Simulation summary

crystal & space group & case & theory & remark & result & expt. \\
\hline
InGeTe3 & R-3 & - & PBEsol+D3(BJ) & doubtful: it includes the strain energy of another functional's geometry & enthalpy of formation -0.11 eV atom⁻¹ & - \\
HfMoS2Te2 & P3m1 & - & LDA & doubtful: the average over energy may be far from the value at the Fermi level itself, and can even change the other way & DOS near EF (about ±0.2 eV) 0.503 states/eV per atom & - \\
Ti-Mo-Ga compound Ti2MoGa2 & P4/mbm & - & PET-OMat-S (machine-learned potential) & - & V/N 15.9 Å^3/atom & - \\
C9H11ClN2O & P-1 & at 0.5 gigapascals & HSE06+D3 & - & calculated direct gap Eg,dir 3.785 eV & - \\
NpBr3 & P63/m & +0.8% biaxial strain in the (0001) plane & HSE & - & net magnetic moment μ 1.00 Bohr magnetons per atom & - \\
Zr6CSb & R-3 & - & AM05 & - & enthalpy of formation -0.44 eV atom⁻¹ & - \\
Fe-Ir compound FeIr3 & Pm-3m & uniaxial strain ε = +1.6% along [001] & GGA-PBEsol & doubtful & magnetocrystalline anisotropy energy (positive for an easy axis) -1.419 meV/atom; MCA energy density (+ easy axis, − easy plane) -16.88 MJ/m³ & - \\
2H-ScCuO2 & P63/mmc & - & rigid-ion Morse (force field) & - & V/N 12.7 Å^3/atom & volume 12.74 Å³/atom (290 K, diffraction) \\
TiW5Al2 & P-4m2 & - & LDA & - & DOS near EF (about ±0.2 eV) 0.474 states/eV per atom & - \\
lithium yttrium scandium telluride (Li2YScTe4) & Cmmm & - & r²SCAN & - & V/N 27.1 Å^3/atom & - \\
PbMnZnF6 & P312 & - & MACE-MPA-0 (machine-learned potential) & without LO-TO splitting & maximum zone-center phonon frequency (no LO-TO splitting) 399 cm-1 & - \\
Fe10MnCo & P-1 & - & HSE & doubtful & V/N 12.7 Å^3/atom & - \\
Sc-Pt-Au-Cu compound ScPtAuCu & Pmmm & (001) biaxial strain, ε∥ = +2.25%, ε⊥ = 0 & SevenNet-0 (machine-learned potential) & - & strain energy Es 15.27 meV/atom; average in-plane stress (tensile positive) 6.312 GPa & - \\
Pd-Ga compound PdGa & Pm-3m & - & MVS & - & DOS near EF (about ±0.2 eV) 0.360 states/eV per atom; mean Fermi speed 8.813 10⁵ m/s & - \\
zircon GdVO4 & - & +1.5% (100) biaxial strain & GGA-PBEsol & - & electron effective mass 1.05 m_e & - \\
Ta-Ru-Co-Ga compound TaRuCoGa & P-43m & - & HSE & - & net magnetic moment μ 0.25 Bohr magnetons per atom & - \\